According to LDA, MgAg₂ (001) (Immm, No. 71) (4.4 Å film) has a work function of 4.51 eV.
According to rVV10, a free-standing 2D crystal of tetragonal iron monosulfide (5 layers) (remark: doubtful) has a work function of 4.96 eV.
At the PBEsol level, the (110) surface of RuRhGa2 (Fm-3m) (10.6 Å film) shows a work function of 4.84 eV.
According to PBEsol, MoSi₂C₃ (010) (Imm2, No. 44) (9.6 Å film) has a work function of 5.24 eV.
At the PBEsol level, dhcp cobalt metal (0001) (4.0 Å film) shows a work function of 5.11 eV. Experiment gives Co (hcp, P63/mmc) a work function of 5.1 eV ((0001) face, 300 K, photoemission).
At the PBEsol level, Pb₅S₄Se (11-20) (R-3m, No. 166) (6.3 Å film) shows a work function of 4.28 eV.
At the r2SCAN level, TaRuN (100) (P4/nmm, No. 129) (7.6 Å film) shows a work function of 4.30 eV.
According to WC, NiCu₂ (010) (Immm, No. 71) (8.8 Å film) has a work function of 4.63 eV.
At the LDA level, NiZnAl₄ (100) (I422, No. 97) (9.1 Å film) shows a work function of 4.34 eV.
According to HSE06, a sheet of Ta2WS6 (remark: doubtful: this k-mesh is coarse for a metal) has a work function of 6.19 eV.
At the RPBE level, the (010) surface of Ag2CuSn (P21/m) (6.9 Å film) shows a work function of 4.15 eV.
According to PBE+D3(BJ), a free-standing 2D crystal of Bi₂In₂As₃Br₃ (Cm, No. 8) (3 layers) (remark: doubtful) has a work function of 5.31 eV.
At the LDA level, Pt₃S₂Se₄ (010) (Cm, No. 8) (7.4 Å film) shows a work function of 5.31 eV.
At the PBEsol level, the (10-10) surface of 1T-NiTe2 (P-3m1) (16.6 Å film) shows a work function of 4.77 eV. Experimentally, NiTe2 (P-3m1) has a work function of 4.5 eV (single crystal, (0001) face, 300 K, low-energy cutoff in two-photon photoemission).
At the LDA level, a (100) film of GaSb (about 11 Å thick, with P for the outermost Sb) shows a work function of 4.78 eV.
According to PBE, the (11-20) surface of NbC (P63/mmc) (4.7 Å film) has a work function of 4.12 eV. As measured, NbC (Fm-3m) has a work function of 3.8 eV.
At the LDA level, a free-standing 2D crystal of CuClBr (Cm, No. 8) (1 layer) (remark: doubtful) shows a work function of 6.52 eV.
According to PBE+D3(BJ), a sheet of Bi2Te3-type In2Te3 (R-3m) (2 layers) has a work function of 5.22 eV.
According to PBEsol, MnFe₂ (001) (Fmmm, No. 69) (17.8 Å film) has a work function of 4.98 eV.
According to PBEsol, a (111) surface slab of Sc₃In (about 8 Å thick, with Mg for the outermost In) has a work function of 3.82 eV.
At the PBEsol level, WMo₂Si₆ (010) (Immm, No. 71) (7.8 Å film) shows a work function of 4.50 eV.
At the LDA level, hexagonal close-packed nickel (10-10) (4.3 Å film) shows a work function of 5.23 eV. As measured, Ni (Fm-3m) has a work function of 5.15 eV (clean metal electrode).
At the PBE level, Cr₂VTe₄ (001) (C2/m, No. 12) (18.4 Å film) shows a work function of 4.74 eV.
At the revPBE level, Fe₂CoPd (110) (P4/mmm, No. 123) (3.8 Å film) shows a work function of 4.27 eV.